First-principles data

Calculations on Mo2WNbS8 (Pmm2, orthorhombic) with rev-vdW-DF2 yield an average volume per atom of 18 Å^3/atom.
Calculations on ScInN2 (P4/mmm) (+3% uniaxial strain along [001]) with GGA-PBE yield an average volume per atom of 13 Å^3/atom.
With PET-OMat-S (machine-learned potential), we obtain for iron metagermanate (C2/c, monoclinic) ((001)-plane biaxial strain: -1.5%) (remark: doubtful: it relaxed to a cell whose proportions differ from the given one's by over 8%) an average volume per atom of 12 Å^3/atom. Measurements on unstrained FeGeO3 (C2/c) find a volume of 11.36 Å³/atom (diffraction).
Calculations on tungstia (P-421m, tetragonal) with GGA-PBE yield an average volume per atom of 14 Å^3/atom. Experimentally, WO3 (P21/c) has a volume of 13.24 Å³/atom (diffraction).
With GGA-PBE, we obtain for pyrite-type PtSb2 (Pa-3) an average volume per atom of 24 Å^3/atom. Experiment gives PtSb2 (Pa-3) a volume of 22.28 Å³/atom (diffraction).
With GGA-PBE, we obtain for ZrCS (C2/m) (+2% biaxial strain in the (001) plane) an average volume per atom of 16 Å^3/atom.
With MEAM (force field), we obtain for Co5Pd (P-6m2, hexagonal) ((11-20)-plane biaxial strain: -2.4%) an average volume per atom of 12 Å^3/atom.
Calculations on Al2Sc2YN5 (R3m, rhombohedral) (under 1.5 GPa pressure) with GGA-PBE yield an average volume per atom of 11 Å^3/atom.
Calculations on elemental selenium (Pm-3m, cubic) with LDA yield an average volume per atom of 22 Å^3/atom. As measured, Se (P21/c) has a volume of 28.47 Å³/atom (173 K, diffraction).
With MACE-MPA-0 (machine-learned potential), we obtain for Al8P3NAs4 (R3m) an average volume per atom of 20 Å^3/atom.
With r²SCAN, we obtain for Ti5PbBa4O15 (P4/mmm, tetragonal) (uniaxially strained by -1% along [110]) an average volume per atom of 13 Å^3/atom.
With vdW-DF2, we obtain for AlCu (P-6m2) an average volume per atom of 15 Å^3/atom. Experimentally, AlCu (C2/m) has a volume of 14.03 Å³/atom (diffraction).
Calculations on AgYSTe (Pmm2, orthorhombic) with GGA-PBEsol yield an average volume per atom of 25 Å^3/atom.
With PET-OMat-S (machine-learned potential), we obtain for neodymium copper oxide (I4/mmm, tetragonal) (uniaxially strained by +3% along [100]) an average volume per atom of 14 Å^3/atom. In the lab, unstrained Nd2CuO4 (I4/mmm) shows a volume of 13.53 Å³/atom (diffraction).
With PET-OMat-S (machine-learned potential), we obtain for Ni3Co3FeMn (P4mm, tetragonal) an average volume per atom of 11 Å^3/atom.
With GGA-PBE, we obtain for cubic KSF (uniaxially strained by +1.6% along [001]) an average volume per atom of 16 Å^3/atom. In experiments on unstrained K2SiF6 (Fm-3m), the volume is 14.47 Å³/atom (diffraction).